First-principles data

Calculations on Sr2AuC (Cmcm) with GGA-PBE yield a cell volume per atom of 26 Å³/atom.

Calculations on Hf6Al2CN (C2/m) with r²SCAN yield a cell volume per atom of 17 Å³/atom.

With MACE-MPA-0+D3(BJ) (machine-learned potential), we obtain for cubic inverse perovskite Ba3NSb a cell volume per atom of 32 Å³/atom.

With GGA-PBE, we obtain for CsCl-type LiAg (Pm-3m) a cell volume per atom of 16 Å³/atom. As measured, it has a volume of 15.90 Å³/atom (diffraction).

With MACE-MPA-0 (machine-learned potential), we obtain for Ti2TaAl3 (No. 47) a cell volume per atom of 16 Å³/atom.

With GGA-PBE, we obtain for Nb3AsP2 (Imm2) a cell volume per atom of 17 Å³/atom.

With GGA-PBE, we obtain for GaAl3B2As5P (No. 8) a cell volume per atom of 20 Å³/atom.

Calculations on Ir2NiSi6 (I4/mmm) with GGA-PBEsol yield a cell volume per atom of 14 Å³/atom.

Calculations on cubic silver oxide (No. 224) with MACE-MPA-0+D3(BJ) (machine-learned potential) yield a cell volume per atom of 18 Å³/atom. Experiment gives it a volume of 17.50 Å³/atom (diffraction).

With r²SCAN, we obtain for MgCd2Se2S (No. 4) a cell volume per atom of 27 Å³/atom.

Calculations on Ga4Al2AsP5 (P1) with MACE-MPA-0 (machine-learned potential) yield a cell volume per atom of 21 Å³/atom.

Calculations on Na4SiGeS5O (No. 8) with GGA-PBE yield a cell volume per atom of 23 Å³/atom.

With SevenNet-0 (machine-learned potential), we obtain for RhCoAs (Pnma) a cell volume per atom of 13 Å³/atom. In experiments on it, the volume is 12.99 Å³/atom (diffraction).

With GGA-PBEsol, we obtain for diamond-cubic Ge (Fd-3m) a cell volume per atom of 23 Å³/atom. In the lab, it shows a volume of 22.63 Å³/atom (298 K, diffraction).

Calculations on ordered CsI0.75Br0.25 (No. 229) with MS2 yield a cell volume per atom of 47 Å³/atom.

Calculations on CdHg4STe4 (Cm) with GGA-PBEsol yield a cell volume per atom of 33 Å³/atom.

Calculations on IGZO (No. 160) with MACE-MPA-0+D3(BJ) (machine-learned potential) yield a cell volume per atom of 12 Å³/atom.

Calculations on xenotime YPO4 (I41/amd) with SevenNet-0 (machine-learned potential) yield a cell volume per atom of 12 Å³/atom. As measured, it has a volume of 11.90 Å³/atom (diffraction).

Calculations on In4NP2As (No. 160) with GGA-PBEsol yield a cell volume per atom of 23 Å³/atom.

Calculations on aluminum tantalate (No. 12) with GGA-PBEsol yield a cell volume per atom of 12 Å³/atom. As measured, it has a volume of 11.73 Å³/atom (diffraction).

Calculations on Bi2OS2 (P4/nmm) with PET-OMat-S+D3(BJ) (machine-learned potential) yield a cell volume per atom of 22 Å³/atom.

With GGA-PBE, we obtain for HfZrN (Cmmm) a cell volume per atom of 16 Å³/atom.

With MACE-MPA-0 (machine-learned potential), we obtain for CoPd (P-6m2) a cell volume per atom of 13 Å³/atom.

Calculations on PbSnSTe (No. 160) with GGA-PBEsol yield a cell volume per atom of 28 Å³/atom.

With r2SCAN+D3(BJ), we obtain for ordered BiSI0.75Cl0.25 (No. 6) a cell volume per atom of 30 Å³/atom.

Calculations on HfWVIrO8 (Pmmm) with DFT-LDA (remark: doubtful) yield a cell volume per atom of 11 Å³/atom.

Calculations on fcc platinum with GGA-PBEsol yield a cell volume per atom of 15 Å³/atom. In the lab, it shows a volume of 15.08 Å³/atom (diffraction).

Calculations on ZnZr2 (No. 139) with GGA-PBE yield a cell volume per atom of 21 Å³/atom.

Calculations on AlSb (F-43m) with PBE+D3(BJ) yield a cell volume per atom of 29 Å³/atom. In the lab, AlSb (F-43m) shows a volume of 28.86 Å³/atom (diffraction).

With SevenNet-l3i5 (machine-learned potential), we obtain for CoNiIn2 (No. 123) a cell volume per atom of 16 Å³/atom.

Calculations on YSc2InN4 (No. 119) with GGA-PBEsol yield a cell volume per atom of 12 Å³/atom.

Calculations on In8AlGa3P12 (No. 1) with PET-OMAD-S (machine-learned potential) yield a cell volume per atom of 24 Å³/atom.